NbTa (space group Cmmm, #65) (+1.5% shear strain between [010] and [001]) was studied in PBEsol, where its lowest optical phonon frequency at Γ (imaginary shown as negative) equals 116.4 cm^-1. Within PBE, Fe<sub>6</sub>YGe<sub>6</sub> (space group Cmcm, #63) is found to have a largest atomic spin magnetic moment of 2.040 μ_B. When it is measured, the ordered moment is 1.88 μB (for Fe, 2 K, neutron powder diffraction). Mo<sub>2</sub>W<sub>3</sub>N<sub>5</sub> (space group Cm, #8) (+1% biaxial strain in the (100) plane) was studied in PBEsol, where its calculated energy gap equals 0.00 eV. Sr<sub>4</sub>SeS<sub>3</sub> (space group Pm-3m, #221) was studied in WC, where its calculated energy gap equals 2.26 eV. Within MACE-MPA-0 (machine-learned potential), Zr<sub>3</sub>HfN<sub>4</sub> (space group Cmmm, #65) is found to have a bulk modulus B<sub>0</sub> of 257 GPa. Within rVV10, CaRb<sub>2</sub>H<sub>4</sub> (space group I4/mmm, #139) (-3% biaxial strain in the (110) plane) is found to have a calculated energy gap of 3.21 eV. Within PBEsol, AgLiCl2 (space group R-3m) (-0.5% uniaxial strain along [0001]) (remark: without LO-TO splitting) is found to have a maximum zone-center phonon frequency (no LO-TO splitting) of 278 cm^-1. Within r2SCAN, KMnOF3 (space group Pbam) is found to have a largest atomic spin magnetic moment of 3.240 μ_B. Mg2LaCu9 (space group P63/mmc) was studied in MACE-MPA-0 (machine-learned potential), where its E<sub>form</sub> equals -0.16 eV/atom. PbSi<sub>3</sub>C<sub>2</sub>Ge<sub>2</sub> (space group Cmm2, #35) (at 5 GPa) was studied in r2SCAN, where its lattice constant a equals 6.256 Å, its b lattice parameter equals 7.803 Å, its lattice constant c equals 5.284 Å, its theoretical density equals 5.932 g/cm^3, its mean nearest-neighbor separation equals 2.079 Å and its average distance from the Pb site to its 4 nearest neighbors equals 2.554 Å. ZrO<sub>2</sub> (space group P4<sub>2</sub>/nmc, #137) was studied in BLYP, where its lowest optical phonon frequency at Γ (imaginary shown as negative) equals 56.00 cm^-1. delta-TaN (space group Fm-3m, #225) was studied in PBEsol, where its mean atomic volume equals 10.5 Å³/atom. When TaN (P6/mmm) is measured, the volume is 11.28 Å³/atom (diffraction). Na<sub>2</sub>HCl (space group R-3m, #166) (+1% biaxial strain in the (10-10) plane, other dimensions held) was studied in PET-OMat-S+D3(BJ) (machine-learned potential) (remark: without LO-TO splitting), where its maximum zone-center phonon frequency (no LO-TO splitting) equals 676 cm^-1. InBNP (space group P3m1, #156) (on the lattice of GaBNP) was studied in PET-MAD-S 1.6+D3(BJ) (machine-learned potential), where its elastic stiffness constant C<sub>11</sub> equals 383.0 GPa, its elastic stiffness constant C<sub>12</sub> equals 179.8 GPa, its elastic stiffness constant C<sub>13</sub> equals 187.5 GPa, its elastic stiffness constant C<sub>33</sub> equals 655.5 GPa and its elastic stiffness constant C<sub>44</sub> equals -78.85 GPa. Ta4MoN4Cl4 (space group P3m1) was studied in PET-MAD-S 1.6 (machine-learned potential) (remark: doubtful: it includes the strain energy of another functional's geometry), where its E<sub>form</sub> equals -0.62 eV/atom. NiPtGe<sub>2</sub> (space group Pmn2<sub>1</sub>, #31) (+0.5% biaxial strain in the (001) plane) was studied in r2SCAN, where its DOS near E<sub>F</sub> (about ±0.2 eV) equals 0.309 states/eV per atom, its strain energy E<sub>s</sub> equals 0.429 meV/atom and its mean in-plane stress (negative in compression) equals 1.088 GPa.